SCAN gives rock-salt PbSe [Fm3̄m, cubic] a V/N of 29 A^3/atom. When it is measured, the volume is 28.45 Å³/atom (120 K, diffraction).

HSEsol predicts that tetragonal BaTiO3 [P4mm] (+1.5% biaxial strain in the (100) plane) has a calculated smallest valence-to-conduction band gap at the same k-point of 3.655 eV. When unstrained BaTiO3 (P4mm) is measured, the smallest direct gap is 3.05 eV (298 K, optical absorption).

PBE+D3(BJ) gives LaLuAl₂O₆ [R32, rhombohedral] (under biaxial strain of +1% in the (0001) plane) an electron effective mass of 0.95 m_e.

PBE predicts that PbSiGeC [R3m, rhombohedral] has a ΔEf of 0.6 eV per atom.

PBE gives Cd6ZnS7 [I-4m2] (-3% biaxial strain in the (110) plane) an orientationally averaged effective hole mass (harmonic average) of 0.328 m_e.

AM05+U predicts that Ba₂SrTi₃O₉ [Cmmm, orthorhombic] (at a pressure of 20 GPa) has an orientationally averaged effective hole mass (harmonic average) of 1.024 m_e.

HSE06 gives wurtzite AlSb a calculated smallest valence-to-conduction band gap at the same k-point of 1.601 eV. In the lab, AlSb (F-43m) shows a smallest direct gap of 2.22 eV.

GFN1-xTB (tight binding) predicts that ordered Ga₀.₇₅Al₀.₂₅P [Amm2, orthorhombic] (under biaxial strain of +2% in the (001) plane) has a V/N of 23 A^3/atom.

LDA gives trigonal Se an electron effective mass of 0.08 m_e.

PBE predicts that NaYOS [Pmm2] (remark: doubtful) has an orientationally averaged effective hole mass (harmonic average) of 1.112 m_e.

vdW-DF-C09 gives HfPtS4 [P2/m] (+1% biaxial strain in the (100) plane) an E_strained − E_unstrained of 1.866 meV/atom and a direction-averaged in-plane stress σip (positive for tension) of 1.510 GPa.

GW (G0W0 from PBEsol) gives NbNO [I4₁md, tetragonal] (at a pressure of 8 GPa) a calculated electronic band gap of 1.8 eV. In the lab, NbNO (P21/c) shows a band gap of 2.1 eV (film).